Calculated properties

Compound; Space group; Case; experiment; Method; Remark; Result
LuYOsMg; F-43m; -; -; GGA-PBE; -; volume 21 Å³ per atom
GaP; -; (001)-plane biaxial strain: +1.2%; unstrained GaP (F-43m): hole mass 0.5 m_e (298 K); PBEsol+D3; -; hole mass (harmonic mean over directions) 0.181 m_e
FeNi2Te4; Fd-3m; -; -; GGA-PBEsol; -; "density 7.866 g/cm³; mean distance to the nearest neighbour 2.432 Å; lattice constant a 10.49 Å; mean distance from the Te site to its 4 nearest neighbours 2.516 Å"
CsSb₂Se₆; Fd-3m; -; -; GGA-PBE; -; density of states within about 0.4 eV of the Fermi level 0.547 states/eV per atom
wolframite-type ScNbO4; P2/c; -; -; GGA-PBEsol; -; formation energy -3.2 eV per atom
CsCl-type ScPd; -; -; volume 17.69 Å³/atom (diffraction); MACE-MPA-0 (machine-learned potential); -; volume 18 Å³ per atom
InGaPAs; R3m; -; -; GGA-PBE; -; volume 25 Å³ per atom
ZrPtS₄; P2/m; uniaxial strain ε = -3% along [010]; -; PBE0@PBE; -; computed smallest direct gap 2.336 eV
Ba₂GaSbS₆; Fm-3m; -; -; DFT-LDA; -; density of states within about 0.2 eV of the Fermi level 0.447 states/eV per atom
FeNiSi₄; R-3m; -; -; PET-OMat-S (machine-learned potential); -; elastic constant C44 40.23 GPa
ordered Ga₀.₆₂₅Al₀.₃₇₅As; P3m1; P3m1 ordering, 25% unlike pairs; -; DFT-LDA; doubtful: it includes the strain energy of another functional's geometry; formation energy -0.3 eV per atom
As4P3Br3; -; sheet, -2.4% uniaxial strain along a shortest lattice vector; -; HSE06@PBE; -; computed band gap 1.7 eV
SiIn; Pm-3m; -; -; r²SCAN; doubtful: it includes the strain energy of another functional's geometry; energy relative to the I-4m2 structure 144.4 meV/atom
Sb₂As₂Se₃Te₃; Pm; uniaxial strain ε = +2.4% along [100]; -; PBE+D3(BJ); -; "lattice constant a 11.69 Å; lattice constant b 3.971 Å; lattice constant c 11.90 Å; density 6.088 g/cm³; mean distance to the nearest neighbour 2.674 Å; shortest distance from Te to its first shell of neighbours 2.633 Å"
InAlN2; Cm; +2.4% uniaxial strain along [010]; Al0.5In0.5N (alloy, wurtzite, P63mc): optical gap 2.56 eV (film, sputtered on sapphire, degenerate n-type 10^20-10^21 cm-3, Burstein-Moss shifted); HSE06@PBE; -; computed band gap 2.2 eV
Ni₅Zn₂Al₃; P4/mmm; +2% biaxial strain in (100), no Poisson relaxation; -; rev-vdW-DF2; -; density of states within about 0.2 eV of the Fermi level 0.509 states/eV per atom